r2SCANh run on Al16 Cu16 Po1 S15 Se16 (C2, No. 5) finished: calculated band gap = 2.4 eV
HSE run on Ge1 In2 Mg1 N4 (Pmn2_1, No. 31) finished: calculated band gap = 2.2 eV
HSE06+D3 run on Cd1 Hg2 S4 Zn1 (I-42m, No. 121) finished: calculated band gap = 1.5 eV
r²SCAN run on Co2 Ga8 Mn1 (I4/mmm, No. 139) finished: calculated band gap = 0.0 eV
HSE run on ScGaO3 (C2/m) finished: calculated band gap = 5.3 eV
HSE run on B1 Li3 S3 (Pnma, No. 62) finished: calculated band gap = 4.1 eV
HSE run on Ag2ZnSiS4 (I-4) finished: calculated band gap = 2.8 eV; vs expt.: Ag2ZnSiS4 (Pc): optical gap 3.28 eV (at an unstated temperature, by diffuse reflectance spectroscopy)
r2SCAN+rVV10 run on Ca1 La2 O7 W1 (P2_1/c, No. 14) finished: calculated band gap = 3.5 eV
HSE run on Cs2Sr2(CO3)3 (I213) finished: calculated band gap = 6.5 eV
G0W0 with spin-orbit coupling run on Sc1 Se3 Y1 (Cmcm, No. 63) finished: calculated band gap = 1.3 eV
HSE run on Ag2 Ge1 S3 (Cmc2_1, No. 36) finished: calculated band gap = 1.6 eV; vs expt.: band gap 1.98 eV (optical absorption edge)
G0W0 with spin-orbit coupling run on Ba1 Bi2 O4 (C2/m, No. 12) finished: calculated band gap = 4.0 eV
r2SCAN+rVV10 run on Al2 Mg1 N4 Si1 (Pmn2_1, No. 31) finished: calculated band gap = 4.9 eV
HSEsol run on Cr1 Pb7 Sn8 Te16 (P1, No. 1) finished: calculated band gap = 0.0 eV
r²SCAN run on Ge4 Ni6 Sr1 (P-6m2, No. 187) finished: calculated band gap = 0.0 eV
HSE run on Sr(OH)I (Pnma) finished: calculated band gap = 4.9 eV